ZnBeS2 in #8 by HSE06+BSE → refractive index at 589 nm with excitons 2.511
CdO in #156 by r²SCAN → density 6.542 g/cm³, mean distance to the nearest neighbour 2.193 Å, lattice constant a 3.618 Å, lattice constant c 17.25 Å, mean distance from the Cd site to its 4 nearest neighbours 2.197 Å [measured: CdO (rock-salt, Fm-3m): density 8.15 g/cm³]
AlAs in P42/mnm, -3.6% uniaxial strain along [110] by r²SCAN (remark: without LO-TO splitting) → highest zone-center phonon 386 cm-1 [measured: unstrained AlAs (zinc blende, F-43m): highest zone-centre phonon 363 cm⁻¹ (Raman)]
InFe2Nb in #225, +2% biaxial strain parallel to (110) by OFR2 → density of states within about 0.2 eV of the Fermi level 0.271 states/eV per atom, mean Fermi velocity 1.403 10⁵ m/s, energy relative to the unstrained cell 12.29 meV/atom, mean in-plane stress, positive in tension 6.979 GPa
NiRh2MgC in #123, -0.8% biaxial strain parallel to (110) by OFR2 → density of states within about 0.2 eV of the Fermi level 0.276 states/eV per atom, energy relative to the unstrained cell 1.820 meV/atom, mean in-plane stress, positive in tension -2.852 GPa
GaCo2Hf in #225, [111] axis strained uniaxially by -1% by MACE-MPA-0 (machine-learned potential) (remark: without LO-TO splitting) → highest zone-center phonon 211 cm-1
VFeCoZn in F-43m by SevenNet-l3i5 (machine-learned potential) → bulk modulus 238 GPa
LiIO3 in P63, +0.8% biaxial strain in the (0001) plane by SCAN+rVV10 → energy relative to the unstrained cell 0.731 meV/atom, mean in-plane stress, positive in tension 0.966 GPa